Computed values

Q: What does r2SCAN+rVV10 give for BiAsS<sub>4</sub> in No. 4?
A: The cell volume per atom is 25.8 Å^3/atom.

Task: estimate the r2SCAN meta-GGA result for Mo<sub>6</sub>Ni<sub>3</sub>GaN<sub>2</sub> in No. 5.
Answer: cell volume per atom 12.3 Å^3/atom

In the lab, TaGe2 (P6222) shows a volume of 15.79 Å³/atom (diffraction).
Q: What does r2SCAN meta-GGA give for TaGe2 in P6222?
A: The cell volume per atom is 16.0 Å^3/atom.

Q: What does r2SCAN meta-GGA give for Cs<sub>2</sub>Rb<sub>2</sub>BaSrTh<sub>2</sub>O<sub>8</sub> in No. 3?
A: The cell volume per atom is 20.9 Å^3/atom.

Q: What does r2SCAN+rVV10 give for LiLa<sub>3</sub>SiS<sub>7</sub> in No. 173?
A: The cell volume per atom is 22.2 Å^3/atom.

Task: estimate the r2SCAN meta-GGA result for ScCuSb in R3m.
Answer: cell volume per atom 20.0 Å^3/atom

When SnWO4 (Pnna) is measured, the volume is 13.65 Å³/atom (diffraction).
Q: What does HSE06 hybrid DFT give for SnWO4 in Pnna?
A: The cell volume per atom is 13.9 Å^3/atom.

Q: What does r2SCAN meta-GGA give for Cd<sub>15</sub>ZnSe<sub>16</sub>S<sub>16</sub> in No. 1?
A: The cell volume per atom is 22.8 Å^3/atom.